Computed values

Pb<sub>2</sub>CdSnTe<sub>4</sub> (lead cadmium tin telluride) (R-3m)
functional: BEEF-vdW
hole effective mass (harmonic mean over directions): 0.324 mₑ

MgZn2SeTe2 (Imm2), on the lattice of CdZn2SeTe2
functional: HSE06 hybrid DFT
calculated E<sub>gap</sub>: 2.42 eV

CuAu<sub>2</sub>PS<sub>4</sub> (I-4)
functional: DFT-LDA
hole effective mass (harmonic mean over directions): 0.673 mₑ

ordered In<sub>0.8</sub>Ga<sub>0.2</sub>As (I-4), constrained to the In<sub>4</sub>GaP<sub>5</sub> lattice
functional: HSEsol
calculated E<sub>gap</sub>: 1.06 eV
observed: In0.8Ga0.2As (alloy, zinc blende, F-43m): band gap = 0.51 eV (film, 300 K, photoluminescence)

SrNiF<sub>6</sub> (strontium nickel fluoride) (R-3m), -4.5% equibiaxial strain in (11-20), other strain components zero
functional: HSE06 hybrid DFT
calculated minimum direct band gap: 3.773 eV

MoNi<sub>6</sub>Zn intermetallic (P4/mmm), constrained to the MoPd<sub>6</sub>Zn lattice
functional: r²SCAN-L
remark: doubtful: the average over energy may be far from the value at the Fermi level itself, and can even change the other way
mean density of states in a window of roughly ±0.2 eV centred on E<sub>F</sub>: 0.758 states/eV per atom

BeMgCd<sub>2</sub>S<sub>2</sub>Se<sub>2</sub> (Pm)
functional: HSE06 hybrid DFT
remark: doubtful: it includes the strain energy of another functional's geometry
energy relative to the composition-weighted average of CdBeSSe and CdMgSSe in their Pmn21 forms: 18.33 meV/atom

Zr<sub>2</sub>Al intermetallic (P-62m)
functional: HSE06 hybrid DFT
remark: without LO-TO splitting
maximum zone-center phonon frequency (no LO-TO splitting): 346 cm^-1

scheelite scandium orthovanadate, +1.5% (001) biaxial strain
functional: r²SCAN+rVV10
calculated minimum direct band gap: 2.745 eV
observed: unstrained ScVO4 (I41/amd): optical gap = 3.49 eV (77 K, lowest band of the luminescence excitation spectrum)

ScInN2 (P4/nmm)
functional: SOGGA11
Debye characteristic temperature from elastic data: 649.5 K

γ-indium(II) selenide (R3m), at a pressure of 1.5 GPa
functional: r²SCAN+D4
calculated E<sub>gap</sub>: 0.83 eV
observed: InSe (rhombohedral, R3m) at ambient pressure: band gap = 1.32 eV (indirect)

Mn<sub>2</sub>PtSn intermetallic (F-43m)
functional: PET-OMat-S (machine-learned potential)
remark: not the ground state; without LO-TO splitting
maximum zone-center phonon frequency (no LO-TO splitting): 188 cm^-1